DFT results

DFT (r2SCAN) gives In<sub>2</sub>ScYN<sub>4</sub> (R-3m) a ΔH<sub>f</sub> of -1.01 eV per atom.

N12 gives Pt<sub>3</sub>Nb (Pm-3m) a lowest optical phonon frequency at Γ (imaginary shown as negative) of 101.3 cm⁻¹.

BLYP gives AlTiCo<sub>10</sub> (Imm2) (remark: doubtful) a magnetization M of 0.98 Bohr magnetons per atom.

DFT (LDA) predicts that RhIrRuW (F222) has a near-Fermi-level density of states (DOS, window half-width ≈ 0.4 eV) of 0.807 states/eV per atom.

DFT (r2SCAN) predicts that LiCu2Ni (P4/mmm) has a near-Fermi-level density of states (DOS, window half-width ≈ 0.4 eV) of 0.506 states/eV per atom, a maximum phonon frequency at Γ (simulation cell) of 456.1 cm⁻¹ and an E<sub>mix</sub> (ref. LiCu<sub>3</sub> and LiNi<sub>3</sub>, both Pm-3m) of 10.46 meV/atom.

r2SCAN+rVV10 gives MoZrHfTe<sub>6</sub> (P3m1) a near-Fermi-level density of states (DOS, window half-width ≈ 0.2 eV) of 0.376 states/eV per atom.

PET-OMat-S (machine-learned potential) predicts that SnSrSO<sub>6</sub> (P312) has a lowest optical phonon frequency at Γ (imaginary shown as negative) of 130.5 cm⁻¹.

DFT (PBEsol) gives SnRbH<sub>2</sub> (C2) a volume of 27.8 Å3/atom.

DFT (r2SCAN) gives HfCo2In (Fm-3m) (remark: without LO-TO splitting) a top zone-centre optical mode of 209 cm⁻¹.

DFT (r2SCAN) gives InMoO<sub>4</sub> (Cmmm) (remark: doubtful: differences from other cells or methods may come from unequal k-meshes, smearings or other settings) a maximum local spin moment of 0.625 Bohr magnetons.

DFT (r2SCAN) predicts that Be<sub>3</sub>HgS<sub>2</sub>Se<sub>2</sub> (Pmm2) (-1.6% biaxial strain in the (001) plane) has a cell length a of 3.588 Å, a length of lattice vector b of 3.622 Å, a unit-cell edge length c of 11.06 Å, a mass density of 5.197 g cm⁻³, an avg. NN distance r<sub>NN</sub> of 2.207 Å and a shortest Se–neighbor distance in the first coordination shell of 2.209 Å.

HISS gives NiLaSc<sub>2</sub> (P4mm) a theoretical VBM–CBM gap of 0.00 eV.

DFT (PBEsol) predicts that AlInMgSe<sub>4</sub> (I-4) (+1% biaxial strain in the (110) plane) has a strain-induced change in total energy of 0.985 meV/atom and an avg. in-plane stress (+ = tension) of 0.589 GPa.

When Nb2MgO6 (Pbcn) is measured, the optical gap is 4.2 eV (single crystal, 15 K, optical absorption edge). N12 predicts that Nb<sub>2</sub>MgO<sub>6</sub> (C2/m) (remark: doubtful: the cells may differ in a second way, such as a distortion that only some of them made, so their differences needn't come from the stated change) has a theoretical VBM–CBM gap of 3.88 eV.

r2SCAN+rVV10 predicts that La2Co2SnSi (P4mm) has a near-Fermi-level density of states (DOS, window half-width ≈ 0.2 eV) of 0.572 states/eV per atom, a spin polarization near the Fermi level of -22.08 % and a maximum local spin moment of 1.459 Bohr magnetons.

PET-MAD-S 1.6 (machine-learned potential) predicts that Ga<sub>2</sub>In<sub>5</sub>P<sub>3</sub>Sb<sub>4</sub> (R3m) has a compression modulus of 50 GPa.